Computed values

CuRh2Pt [Cmmm, no. 65]; PET-MAD-S 1.6 (machine-learned potential); lowest optical phonon at the zone centre (negative if imaginary) 71.57 cm⁻¹
RuTiHf2N4 [P2/m, no. 10]; r2SCAN; formation energy -1.29 eV/atom
GaSb, at 4 GPa; PBEsol; Poisson's ratio (Hill average) 0.297; longitudinal speed of sound in a polycrystal 4.401 km/s; transverse speed of sound in a polycrystal 2.364 km/s; elastic Debye temperature 262.8 K [experimental value: GaSb (F-43m) at ambient pressure: Poisson's ratio 0.248 (isotropic average of measured elastic constants), longitudinal speed of sound 4.3 km/s, transverse speed of sound 2.52 km/s, Debye temperature 266 K (referred to 0 K)]
VNb2Si2 [P4/mbm, no. 127]; PBEsol; lowest optical phonon at the zone centre (negative if imaginary) 105.6 cm⁻¹; resistivity from phonons at 300 K (in the basal plane) 40.85 μΩ cm; resistivity from phonons at 300 K (along c) 90.35 μΩ cm; electron-phonon coupling constant λ 0.521; electrons' mean free path at 300 K 2.931 nm
In2LaRbCl6 [R3, no. 146], +1.6% biaxial strain in the (10-10) plane, other dimensions held; r2SCAN (remark: without LO-TO splitting); highest zone-center phonon 240 cm-1
WMoSc2Mg2O8 [C2/m, no. 12]; HISS (remark: not the ground state); calculated smallest direct gap 2.993 eV; largest spin moment on one atom 1.867 μB
delafossite InAgO2, +2.4% uniaxial strain along [1-100]; PET-OMat-S (machine-learned potential); energy relative to the unstrained cell 3.203 meV/atom; uniaxial stress, positive in tension 2.778 GPa
Sc2LaCs3S6 [Cm, no. 8]; r2SCAN; mean electronic relative permittivity 4.983; long-wavelength refractive index (mean over directions) 2.232
PtAl3 [P21/m]; r2SCAN; resistivity at 300 K 17.6 μΩ cm
cubic ZrN, -2.4% biaxial strain in the (111) plane, other dimensions held; AM05; calculated band gap 0.00 eV [experimental value: unstrained ZrN (NaCl type, Fm-3m): band gap 0 eV (a metal, no gap)]
NbZr5N6 [P4/mmm]; HSE06; formation energy -1.71 eV/atom
MoV3S5Se3 [P3m1, no. 156]; PBEsol; magnetic moment 0.20 μB/atom
Sn2LiNaF6 [R3, no. 146]; r2SCAN (remark: doubtful); elastic Debye temperature 200.1 K
PtMgCuSb [F-43m, no. 216]; LDA; formation energy -0.28 eV/atom
BeSrAsH [P3m1, no. 156]; MACE-MPA-0 (machine-learned potential); volume 16.4 Å³/atom
PdY [Cmcm, no. 63], +2.4% uniaxial strain along [010]; PBEsol; volume 21.7 Å³/atom
SnLa3O [Pm-3m, no. 221], +0.8% biaxial strain in the (001) plane; OFR2; volume 25.4 Å³/atom
Al9Nb2W [Fmmm, no. 69]; OFR2; formation energy -0.34 eV/atom
Sr2MgZn [P4/mmm], +2.25% shear strain between [100] and [001]; HISS (remark: without LO-TO splitting); highest zone-center phonon 165 cm-1
Co4Cu3Ge2 [P-3m1, no. 164]; PET-OMat-S (machine-learned potential) (remark: without LO-TO splitting); highest zone-center phonon 258 cm-1
Lu4O4H3F [Pm, no. 6]; HSE06; calculated band gap 4.46 eV
CsKSbF6 [P3m1]; HSE06; volume 18.7 Å³/atom
Y2BaO4 [Cmcm, no. 63]; r2SCAN (remark: doubtful); hole mass (harmonic mean over directions) 2.553 m_e
PtTa [P4/nmm, no. 129]; PBEsol; volume 16.4 Å³/atom
IrLaCa2Sr [P4/mmm, no. 123]; r²SCAN+rVV10; density of states within about 0.2 eV of the Fermi level 0.696 states/eV per atom
N [P6_3/mmc, no. 194], at 0.5 GPa; rVV10 (remark: without LO-TO splitting); highest zone-center phonon 2416 cm-1 [experimental value: N2 (Pa-3) at ambient pressure: highest zone-centre phonon 2328 cm⁻¹ (Raman)]
CdP2 [I4_122, no. 98]; r2SCAN; volume 22.4 Å³/atom [experimental value: CdP2 (Pna21): volume 23.07 Å³/atom (diffraction)]
Pt3TaMg2 [P4/mmm, no. 123]; PBEsol (remark: without LO-TO splitting); highest zone-center phonon 311 cm-1
wurtzite BeTe, -1.2% biaxial strain in the (0001) plane; r2SCAN; calculated band gap 2.49 eV [experimental value: unstrained BeTe (zinc blende, F-43m): band gap 2.8 eV (300 K, indirect, optical reflection)]
TaTiVCu [Ama2]; WC (remark: doubtful: it includes the strain energy of another functional's geometry); energy of mixing from Ti2VCu and Ta2VCu in the P42/mmc structure -25.49 meV/atom
AsF3 [Cmcm, no. 63]; GW (G0W0 from HSE06); calculated smallest direct gap 7.560 eV
LiBC4P4 [P-43m, no. 215]; PBEsol (remark: without LO-TO splitting); highest zone-center phonon 1478 cm-1